Computed values

Task: estimate the r2SCAN result for PbO2 [Fm-3m, no. 225] (at 1.5 GPa).
Answer: V/N 13 Å3/atom
When PbO2 (P42/mnm) at ambient pressure is measured, the volume is 13.88 Å³/atom (diffraction).

Task: estimate the PBEsol result for RhCo6Pt [P-6m2, no. 187].
Answer: magnetic moment per atom 1.4 μ_B/atom

Task: estimate the PBEsol result for ZrTe [F-43m, no. 216].
Answer: calculated band gap 0.0 eV

Q: What does PBEsol give for Ni5PdIn9 [P31m, no. 157]?
A: The K_0 is 111 GPa.

Task: estimate the HSE06 result for ZrTi2Nb6 [C2/m, no. 12].
Answer: DOS near E_F (about ±0.2 eV) 1.083 states/eV per atom

Q: What does r2SCAN+SOC give for Mg3Hg2Se5 [I-4m2, no. 119] (remark: doubtful: it includes the strain energy of another functional's geometry)?
A: The E_f is -1.0 eV atom⁻¹.

Task: estimate the PBEsol result for TaMoW6 [Cmmm, no. 65].
Answer: lowest q = 0 optical phonon frequency ν_opt (minus sign if imaginary) 140.9 cm^-1

Task: estimate the LDA result for PdNi2InSb [P3m1, no. 156] (remark: doubtful: it includes the strain energy of another functional's geometry).
Answer: E_f -0.3 eV atom⁻¹

Q: What does PBEsol give for BaLi2GeS4 [I-42m, no. 121] (remark: without LO-TO splitting)?
A: The ω_max(Γ) is 380 cm^-1.

Task: estimate the r2SCAN result for Ba3Nb2SnO9 [P-3m1, no. 164] (+2% biaxial strain in the (10-10) plane).
Answer: length of lattice vector c 7.265 Å, crystallographic density D_x 6.659 g cm⁻³, mean nearest-neighbor separation 2.231 Å, minimum first-shell distance around Sn 2.069 Å, longest Sn–X distance (X = first-shell neighbor) 2.100 Å and perpendicular strain ε_⊥ along the (10-10) normal -1.490 %

Task: estimate the r2SCAN+D3(BJ) result for NbW3S4Te4 [Pm, no. 6].
Answer: average nearest-neighbor distance at the 6-coordinate Nb site 2.611 Å

Q: What does HSE06 give for VPdPt [Fddd]?
A: The DOS near E_F (about ±0.4 eV) is 0.569 states/eV per atom.

Q: What does SOGGA give for Mn2PtIn3 [P4/mmm]?
A: The magnetic moment per atom is 0.9 μ_B/atom.

Task: estimate the MACE-MPA-0 (machine-learned potential) result for Sc5In3 [P63/mcm, no. 193].
Answer: Hill shear modulus 34.18 GPa, Hill-averaged Young's modulus 86.88 GPa, total energy with respect to the P4/mmm structure -13.81 meV/atom, isotropic Poisson ratio (VRH) 0.271, polycrystalline longitudinal sound velocity 4.696 km s⁻¹ and polycrystalline transverse sound velocity 2.633 km s⁻¹

Q: What does PBEsol give for Nb2TaMo6 [C2/m, no. 12] (-3% uniaxial strain along [100])?
A: The V/N is 16 Å3/atom.

Task: estimate the LC-ωPBE result for La2TaNbO8 [C2, no. 5].
Answer: calculated smallest direct gap 11.06 eV

Q: What does optB86b-vdW give for CaO4 [C2/c, no. 15] (remark: doubtful: it includes the strain energy of another functional's geometry)?
A: The E_f is -1.3 eV atom⁻¹.

Task: estimate the SevenNet-0 (machine-learned potential) result for La2AlGaO6 [R-3, no. 148] (remark: without LO-TO splitting).
Answer: ω_max(Γ) 692 cm^-1

Task: estimate the PBEsol result for Hf2PtNi [P21/m, no. 11].
Answer: calculated band gap 0.0 eV

Q: What does N12-SX give for PbSnTe2 [P4/mmm, no. 123] (-2.25% biaxial strain in the (001) plane)?
A: The calculated band gap is 0.2 eV.

Task: estimate the HSE06 result for LuZr4In [Cmmm, no. 65].
Answer: DOS near E_F (about ±0.2 eV) 0.626 states/eV per atom

Q: What does MACE-MPA-0 (machine-learned potential) give for Ga5Te6 [C2/m, no. 12] (remark: without LO-TO splitting)?
A: The ω_max(Γ) is 158 cm^-1.

Q: What does PBEsol give for KTmSe2 [R-3m]?
A: The magnetic moment per atom is 0.5 μ_B/atom.
Experimentally, it has a saturation moment per atom of 1.55 μB (in a saturating field, along c, 2 K, isothermal magnetization).

Task: estimate the PBEsol result for RbPtO6I [P-31m, no. 162].
Answer: V/N 17 Å3/atom

Task: estimate the SCAN result for Y4Ag2InGa [R-3m, no. 166].
Answer: DOS near E_F (about ±0.2 eV) 0.596 states/eV per atom

Task: estimate the r2SCAN+D3(BJ)-ATM result for C2H8NO2P [P21/c, no. 14].
Answer: hole conductivity effective mass (directional harmonic mean) 2.017 m_e

Q: What does r2SCAN+D4 give for Al2SeSCl2 [Pm, no. 6] (-2.4% uniaxial strain along [010])?
A: The strong-absorption onset (α = 10 μm⁻¹) is 5.045 eV, the reflectance R at λ = 589 nm is 12.21 %, the optical constant n at 589 nm is 2.074, the imaginary refractive index (589 nm) is 0.000, the optical constant n at 193 nm is 2.798 and the imaginary refractive index (193 nm) is 1.566.

Q: What does r2SCAN give for CuGe2P3 [Cc, no. 9] (at 1 GPa)?
A: The a-axis length is 6.510 Å, the cell length b is 11.30 Å, the length of lattice vector c is 6.523 Å, the crystallographic density D_x is 4.422 g cm⁻³, the mean nearest-neighbor separation is 2.259 Å and the average nearest-neighbor distance at the 4-coordinate P site is 2.308 Å.
Measurements on CuGe2P3 (phase not stated) at ambient pressure find a density of 4.318 g/cm³.

Task: estimate the PBEsol result for Cr4AuGeC2 [P-6m2, no. 187] (remark: without LO-TO splitting).
Answer: ω_max(Γ) 707 cm^-1

Task: estimate the WC result for OsMn2Al3 [P4/mmm, no. 123].
Answer: magnetic moment per atom 0.7 μ_B/atom

Task: estimate the mBEEF result for Ru3Pt5 [Cmmm, no. 65] (on the lattice of Ru3Ni5).
Answer: DOS near E_F (about ±0.2 eV) 0.883 states/eV per atom

Task: estimate the HSE06 result for Mg2Sc2O5 [P63/mmc, no. 194] (-4.5% uniaxial strain along [1-100]).
Answer: average Poisson strain 1.635 %